HSE06@PBE gives K2AgSbBr6 [Fm-3m] (at 1 GPa) a computed smallest direct gap of 2.699 eV.

PBEsol predicts that tetragonal ordered Cs0.5Rb0.5CaI3 [P4/mmm] (remark: doubtful) has a hole mass (harmonic mean over directions) of 1.019 m_e.

PBEsol gives hexagonal ScY [P-6m2] ((0001) in-plane biaxial strain of +1.2%) (remark: doubtful) a mean Fermi velocity of 2.444 10⁵ m/s.

vdW-DF-cx gives NbTi3O8 [P2/m] (+2% biaxial strain in the (010) plane) (remark: doubtful) a density of states within about 0.4 eV of the Fermi level of 0.284 states/eV per atom.

PBEsol gives tetragonal Ni6FeMn [P4/mmm] a volume of 10.7 Å³/atom.

TPSS predicts that hexagonal MoNb3S8 [P-6m2] has a net magnetic moment of 0.00 μB/atom.

PBE predicts that rhombohedral Sn2CoMnO6 [R3] ((0001) in-plane biaxial strain of -3%) (remark: not the ground state) has a net magnetic moment of 0.79 μB/atom.

PBEsol gives monoclinic ZnMg5O6 [C2/m] ((001) in-plane biaxial strain of +2.4%) a longest distance from Mg to its first shell of neighbours of 2.162 Å and a strain normal to the (001) plane of -1.547 %.

rSCAN gives tetragonal TiO2 (titanium dioxide) [P42/nmc] a computed smallest direct gap of 3.072 eV. Experimentally, TiO2 (anatase, I41/amd) has a smallest direct gap of 3.5 eV.

MACE-MPA-0 (machine-learned potential) gives orthorhombic TiCsOSe [Pmm2] (remark: doubtful: it relaxed to a cell whose proportions differ from the given one's by over 8%) a shear modulus (Hill average) of 7.77 GPa, a Young's modulus (Hill average) of 21.62 GPa, a Poisson's ratio (Hill average) of 0.391, a longitudinal speed of sound in a polycrystal of 3.276 km/s, a transverse speed of sound in a polycrystal of 1.389 km/s and an elastic Debye temperature of 153.2 K.

optB88-vdW predicts that monoclinic Sn6As3I2Cl [C2/m] (P = 0.5 GPa) has a computed band gap of 0.00 eV.

PET-OMat-S (machine-learned potential) gives zinc-blende Si0.5Ge0.5 an energy relative to the R3m structure of 5.00 meV/atom.

GFN1-xTB (tight binding) predicts that wurtzite gallium arsenide has a shear modulus (Hill average) of 29.59 GPa, a Young's modulus (Hill average) of 75.32 GPa, an elastic constant C11 of 97.88 GPa, an elastic constant C12 of 37.58 GPa, an elastic constant C13 of 27.25 GPa and an elastic constant C33 of 117.5 GPa. Experimentally, GaAs (F-43m) has a Young's modulus of 119 GPa (single crystal). Experimentally, GaAs (phase not stated) has a shear modulus of 46.6 GPa (isotropic average).

PBE+U gives BaNi2Si2O8 [P-3m1] a lattice constant a of 5.484 Å and a lattice constant c of 7.942 Å.

PBEsol predicts that Li5F3Cl2 [R-3m] (at 1.5 GPa) has a volume of 11.0 Å³/atom.

PBE gives tetragonal ordered HfSn0.5Si0.5O4 [I-4m2] ((100) in-plane biaxial strain of +1%) an energy relative to the unstrained cell of 1.802 meV/atom and a mean in-plane stress, positive in tension of 2.736 GPa.

PET-OMat-S (machine-learned potential) gives rhombohedral ordered LiCd0.5Zn0.5P [R3m] (under uniaxial strain of -4.5% in the [1-100] direction) an energy relative to the unstrained cell of 12.34 meV/atom and a uniaxial stress, positive in tension of -5.067 GPa.

PBEsol gives monoclinic MoHfS3 [P21/m] a density of 7.089 g/cm³, a mean distance to the nearest neighbour of 2.449 Å, a lattice constant a of 6.168 Å, a lattice constant b of 3.296 Å, a lattice constant c of 8.866 Å and a β of the conventional cell of 105.6 °.

PBE gives SnGe5Se2Te4 [Cm] (-1% uniaxial strain along [001]) a volume of 27.1 Å³/atom.

PBE predicts that trigonal ordered Hg0.5Zn0.5S [P3m1] has an elastic constant C13 of 39.65 GPa, an elastic constant C33 of 115.0 GPa, an elastic constant C44 of 19.30 GPa, a Poisson's ratio (Hill average) of 0.334, a longitudinal speed of sound in a polycrystal of 3.841 km/s and a transverse speed of sound in a polycrystal of 1.916 km/s.

PBE+D3 gives Ge5Sn3 [P3m1] a volume of 28.3 Å³/atom.

PET-OMat-S (machine-learned potential) predicts that Mg3Cd5Se2Te6 [R3m] has a lowest optical phonon at the zone centre (negative if imaginary) of 14.64 cm⁻¹.

LDA predicts that tetragonal Tl2Ba2CuO6 (Tl-2201) [I4/mmm] ((100) in-plane biaxial strain of +3%) has a density of states within about 0.4 eV of the Fermi level of 0.161 states/eV per atom, an energy relative to the unstrained cell of 14.09 meV/atom and a mean in-plane stress, positive in tension of 4.806 GPa.

revPBE predicts that cubic Al2PdZn [Fm-3m] has a density of states within about 0.2 eV of the Fermi level of 0.491 states/eV per atom and a mean Fermi velocity of 7.662 10⁵ m/s.

PBEsol gives rutile germania (remark: doubtful) a mean electronic relative permittivity of 4.714 and a long-wavelength refractive index (mean over directions) of 2.171. Experiment gives it an electronic permittivity of 4.1 (in the basal plane) and a refractive index of 2.05 (tetragonal, rutile).

r2SCAN predicts that orthorhombic PtRuMn2As2 [Pmn21] (remark: doubtful: it includes the strain energy of another functional's geometry) has a formation energy of -0.33 eV/atom.

LDA predicts that La2O3 [Pbcn] has a computed band gap of 3.87 eV. Experimentally, La2O3 (P-3m1) has a band gap of 5.4 eV.

HSE06@PBE predicts that rhombohedral ordered Ga1.5Al0.5O3 [R3] (+3% equibiaxial strain in (0001), other strain components zero) has a computed band gap of 3.91 eV. Measurements on Ga1.5Al0.5O3 (alloy, monoclinic beta, C2/m) find a band gap of 5.15 eV (film, XPS energy loss onset).

r2SCAN predicts that tetragonal W2TeO9 [P4/mmm] ((001) in-plane biaxial strain of +1%) has a lattice constant a of 3.829 Å, a lattice constant c of 11.34 Å, a density of 6.383 g/cm³, a mean distance to the nearest neighbour of 1.901 Å, a shortest distance from Te to its first shell of neighbours of 1.879 Å and a longest distance from Te to its first shell of neighbours of 1.915 Å.

PBEsol gives rhombohedral Cr2YLaO6 [R3] (+2% strain along the [0001] axis, no transverse cell relaxation) a net magnetic moment of 0.00 μB/atom.

BLYP gives C [Fd-3m] a computed smallest direct gap of 5.629 eV. In the lab, it shows a smallest direct gap of 7.3 eV (diamond, Γ25'v to Γ15c).

PBE gives rhombohedral AlInNAs [R3m] (constrained to the InGaNAs lattice) a density of states within about 0.2 eV of the Fermi level of 0.307 states/eV per atom.